Computed values

r2SCAN+D3(BJ) run on Pt2Pd2Hg [Immm] finished: cell volume per atom = 15.8 A^3/atom
DFT-r2SCAN run on InGa3NAs3 [Pm], +1% biaxial strain in the (010) plane finished: cell volume per atom = 20.9 A^3/atom
rMS-RPBEl run on ordered Mg₀.₅Cd₀.₅Cu₂O₃ [Pmm2, no. 25] finished: cell volume per atom = 11.4 A^3/atom
TPSSh run on BaNiO₂ [Cmcm, no. 63] finished: cell volume per atom = 15.6 A^3/atom; vs experiment: volume 15.58 Å³/atom (diffraction)
DFT (LDA) run on Ca2MgPd2 [Immm] finished: cell volume per atom = 21.1 A^3/atom
MS0 run on ZrRuRhGa [F4̄3m, no. 216] finished: cell volume per atom = 15.2 A^3/atom
HISS run on Ga3B4P7 [I-4m2], -2% biaxial strain in the (100) plane finished: cell volume per atom = 14.3 A^3/atom
DFT-HSE06 run on Ca₂AuO₂Br [R3̄m, no. 166], -4.5% biaxial strain in the (0001) plane finished: cell volume per atom = 18.8 A^3/atom
DFT-r2SCAN run on Ba3In4O9 [R3] finished: cell volume per atom = 15.4 A^3/atom
DFT-r2SCAN run on Zn₆S₃SeTe₂ [P3m1, no. 156] finished: cell volume per atom = 23.0 A^3/atom
DFT-PBEsol run on stannite Ag₂CdGeSe₄ finished: cell volume per atom = 25.7 A^3/atom
PET-OMat-S+D3(BJ) (machine-learned potential) run on Ca₃P₂O₈ [C2/m, no. 12] finished: cell volume per atom = 11.5 A^3/atom; vs experiment: Ca3P2O8 (R-3m): volume 11.42 Å³/atom (diffraction)